Computed values

Compound & Space group & System & Functional & Remark & Result & experimental value \\
\hline
BeCu2SnSeS3 & P1 & at 5 GPa & r²SCAN0 & - & theoretical minimum direct energy gap 2.752 eV & - \\
CuAgB2Se4 & P-1 & - & GAM & doubtful: the cell and its end members may not have kept one structure & ΔH$_{mix}$ relative to CuBSe$_{2}$ (C2/m) and AgBSe$_{2}$ (C2/m) -14.77 meV/atom & - \\
In2Al2PSb3 & P3m1 & - & DFT-r2SCAN & - & mass density 4.734 g cm⁻³; ⟨d$_{NN}$⟩ 2.608 Å; cell length a 4.373 Å; cell parameter along the c axis 14.40 Å; average of the 4 shortest interatomic distances from the Al site 2.640 Å & - \\
Sn$_{4}$BN$_{3}$ & Pm$\bar{3}$m & - & PET-OMAD-S (machine-learned potential) & - & softest optical mode frequency at q = 0 (negative if unstable) 87.91 cm^-1 & - \\
ZnIn$_{2}$GeO$_{6}$ & R$\bar{3}$ & - & DFT-r2SCAN & without LO-TO splitting & highest Γ-point phonon frequency 692 cm^-1 & - \\
MoPt$_{2}$Ni$_{2}$ & C2/m & - & mBEEF & - & theoretical energy band gap 0.00 eV & - \\
indium tantalate & Cmmm & on the lattice of GaTaO4 & SG4 & without LO-TO splitting & highest Γ-point phonon frequency 950 cm^-1 & unstrained InTaO4 (P2/c): highest zone-centre phonon = 829 cm⁻¹ (powder, Raman scattering) \\
Mn$_{2}$Pb & P6$_{3}$/mmc & - & DFT-HSE06 & - & magnetic moment per atom 2.97 Bohr magnetons per atom & - \\
ordered TiW$_{0.5}$Mo$_{0.5}$SSe$_{3}$ & Pmm2 & +2% biaxial strain in the (010) plane, other dimensions held & r²SCAN+D3(BJ) & without LO-TO splitting & highest Γ-point phonon frequency 380 cm^-1 & - \\
Zr4Mo & C2/m & on the lattice of Ta4Mo & r²SCAN+SOC & - & electronic density of states near the Fermi level (within about 0.2 eV) 1.063 states/eV per atom & - \\
FeGeN$_{2}$ & P6$_{3}$/mmc & - & PBEsol+SOC & - & electronic density of states near the Fermi level (within about 0.2 eV) 0.448 states/eV per atom; maximum spin magnetic moment on a single atom 1.515 μB; magnitude of the largest atomic orbital magnetic moment 0.007 μB & - \\
BaSI & Immm & - & DFT-HSE06 & - & theoretical energy band gap 3.30 eV & - \\
HfAl$_{2}$Mn$_{3}$ & P4/mmm & - & DFT (LDA) & doubtful: it relaxed to a cell whose proportions differ from the given one's by over 8% & electronic density of states near the Fermi level (within about 0.2 eV) 0.964 states/eV per atom; spin polarisation of the electronic states near the Fermi level -67.20 %; maximum spin magnetic moment on a single atom 1.691 μB & - \\
RuCuZnSn & F$\bar{4}$3m & - & MACE-MPA-0 (machine-learned potential) & without LO-TO splitting & highest Γ-point phonon frequency 178 cm^-1 & - \\
α-lithium oxide & - & +2.25% shear strain between [001] and [110] & OFR2 & doubtful: the cell isn't fully relaxed & strain energy 0.682 meV/atom; tangential stress 1.466 GPa & - \\
ordered HgS$_{0.25}$Se$_{0.75}$ & Cm & - & DFT-r2SCAN & - & softest optical mode frequency at q = 0 (negative if unstable) 15.99 cm^-1 & - \\